DFT-HSE06 predicts that monoclinic FeCo3Pt (space group P2_1/m, no. 11) ((001) plane strained biaxially by +1.5%) has a calculated energy band gap of 0.0 eV.
PBEsol+DMFT gives tetragonal AgCo4 (space group I4/m, no. 87) ((001) plane strained biaxially by +1.5%) a calculated energy band gap of 0.0 eV.
DFT-PBEsol predicts that triclinic Ni2Pd2Au3In2 (space group P-1, no. 2) (P-1 configuration, 43% heteroatomic pairs) has a calculated energy band gap of 0.0 eV.
mBJ predicts that InSiO3 (space group P-31m) (-3% uniaxial strain along [1-100]) has a calculated energy band gap of 4.2 eV.
DFT-HSE06 gives cubic Rb3CoH6 (space group Fm-3m, no. 225) (3 GPa) a calculated energy band gap of 4.4 eV.
As measured, LiGaSe2 (I-42d) has a band gap of 3.4 eV (powder, optical band gap). DFT (LDA) gives LiGaSe2 (space group I-42d) a calculated energy band gap of 2.0 eV.
optPBE-vdW predicts that orthorhombic CrMnSb2O8 (space group Cmmm, no. 65) has a calculated energy band gap of 0.0 eV.
DFT-HSE06 gives hexagonal Cr4AlN3 (space group P6_3/mmc, no. 194) a calculated energy band gap of 0.0 eV.
B3LYP gives rhombohedral Rb2K2CdBi2 (space group R-3m, no. 166) a calculated energy band gap of 1.2 eV.
evGW@r2SCAN predicts that orthorhombic Al4Se4TeS (space group Pmm2, no. 25) has a calculated energy band gap of 4.1 eV.
DFT-PBEsol gives rhombohedral Co2Pt5Ir3Si5 (space group R3m, no. 160) (lattice fixed to that of Co2Pt5Ni3Si5) a calculated energy band gap of 0.0 eV.
DFT-HSE06 predicts that MgCdCo2Ni2In2 (space group P-4m2) (at 6 GPa) has a calculated energy band gap of 0.0 eV.
DFT-HSE06 predicts that rhombohedral PbMg2As2O8 (space group R-3, no. 148) has a calculated energy band gap of 5.2 eV.
DFT-PBEsol gives rhombohedral Pt4ZnO8 (space group R-3m, no. 166) (lattice fixed to that of Ni4ZnO8) a calculated energy band gap of 0.0 eV.
evGW0@r2SCAN predicts that tetragonal lithium hexafluorotitanate (Li2TiF6) (space group P4_2/mnm, no. 136) ((100) plane strained biaxially by +0.8%) has a calculated energy band gap of 9.5 eV.
DFT-PBEsol predicts that trigonal Hf3ZrSb2As2 (space group P-3m1, no. 164) ((10-10) plane strained biaxially by +1.5%) has a calculated energy band gap of 0.0 eV.
HSE06+D3(BJ) gives monoclinic nitrogen monosulfide (NS) (space group P2_1/c, no. 14) a calculated energy band gap of 3.6 eV.
DFT-r2SCAN predicts that LiNaBi2Te4 (space group Imma) (Imma order with 62% unlike pairs) has a calculated energy band gap of 0.0 eV.
GW (G0W0@HSE06) predicts that monoclinic Ag4C4N4Te3S (space group Pm, no. 6) ((001) plane strained biaxially by +3%) has a calculated energy band gap of 3.3 eV.
DFT-HSE06 predicts that trigonal Mg3Cd2ZnSe6 (space group P3m1, no. 156) has a calculated energy band gap of 2.2 eV.
DFT (LDA) gives monoclinic Hf2SnSe6 (space group C2/m, no. 12) a calculated energy band gap of 0.2 eV.
evGW0@r2SCAN gives trigonal Cd2Zn4S5Te (space group P3, no. 143) ((0001) plane strained biaxially by -3%) a calculated energy band gap of 2.9 eV.
r2SCAN+D4 predicts that rhombohedral In2BiSe (space group R-3m, no. 166) (lattice fixed to that of In2BiTe) has a calculated energy band gap of 0.0 eV.
DFT-HSE06 predicts that tetragonal ScNbRuIn (space group P4mm, no. 99) (+1.6% [100] uniaxial strain) has a calculated energy band gap of 0.0 eV.